When AlY₂N₃ in #71 (+0.8% biaxial strain in the (010) plane) is calculated with r²SCAN+D3(BJ)-ATM, the calculated bandgap energy is 1.01 eV. When CdAgCuGeS₂Te₂ in #5 (on the lattice of CuAgCdSiS2Te2) is calculated with GW (G0W0@HSE06), the calculated bandgap energy is 0.85 eV. We ran GLLB-SC on Ga₃P₂Sb in #119 (at 3 GPa) and found that its calculated bandgap energy is 1.07 eV. Experiment gives Ga3P2Sb (alloy, F-43m) a band gap of 1.7 eV (film, spectroscopic ellipsometry). When NaK₃S₂ in #115 is calculated with HSE06, the calculated bandgap energy is 3.21 eV. When Cd4MgZnSe5Te in Cm is calculated with r²SCAN0+SOC, the calculated bandgap energy is 2.46 eV. We ran r2SCAN on Al₂TeSe₄ in #87 (at 1.5 GPa) and found that its calculated bandgap energy is 1.69 eV. We ran r²SCAN-L on YLa₂MgN in #123 and found that its calculated bandgap energy is 0.00 eV. When TaMoSi in Cmcm is calculated with HSEsol+SOC, the calculated bandgap energy is 0.00 eV. When ZnI₂ in #164 (on the lattice of ZnAt2) is calculated with LDA, the calculated bandgap energy is 1.87 eV. Experiment gives unstrained ZnI2 (I41/acd) a band gap of 4.75 eV. We ran AM05 on In2Ga2NSb3 in P3m1 and found that its calculated bandgap energy is 0.00 eV. When Pb₂TlKCl₆ in #146 (+1% biaxial strain in the (10-10) plane) is calculated with HSE06, the calculated bandgap energy is 3.89 eV. We ran MS2 on CdMg4S4Se in I-4m2 and found that its calculated bandgap energy is 3.09 eV. When 2H-TaS₂ (-1.5% biaxial strain in the (0001) plane) is calculated with HSE06+D3(BJ), the calculated bandgap energy is 0.00 eV. We ran r2SCAN on Ga₃InAs₄ in #25 (+1% biaxial strain in the (010) plane, other dimensions held) and found that its calculated bandgap energy is 0.45 eV. Measurements on In0.25Ga0.75As (alloy, F-43m) find a band gap of 1.18 eV (film, strained on GaAs, optical measurement). When SnBa₄SiS₈ in #6 is calculated with mTASK, the calculated bandgap energy is 3.72 eV. We ran sX-LDA on Zn₂LaBaSi₂ in #164 and found that its calculated bandgap energy is 0.00 eV. We ran HSEsol on ScInSSe in R3m and found that its calculated bandgap energy is 0.41 eV. When SnIn₄O₈ in #12 (-1.6% uniaxial strain along [001]) is calculated with DD-RSH-CAM, the calculated bandgap energy is 4.11 eV. We ran HISS on AlNb in #198 and found that its calculated bandgap energy is 0.00 eV. We ran B1WC on GaAgSe₂ in #115 (on the lattice of AgAlSe2) and found that its calculated bandgap energy is 0.87 eV. Measurements on unstrained GaAgSe2 (I-42d) find a band gap of 1.83 eV (polycrystal, 10 K, photoluminescence). We ran HSE06 on HgCs₂Se₂ in #139 and found that its calculated bandgap energy is 2.72 eV. In experiments on HgCs2Se2 (Pbam), the optical gap is 3.0 eV (at an unstated temperature, by diffuse reflectance, on a powder). When CuRu₂ in #139 is calculated with PBEsol, the calculated bandgap energy is 0.00 eV. We ran HSE06 on Al₂In₃P₃As₂ in #44 (+1% biaxial strain in the (001) plane) and found that its calculated bandgap energy is 1.57 eV. We ran WC on AgCuScY in #99 (on the lattice of YScAuAg) and found that its calculated bandgap energy is 0.00 eV.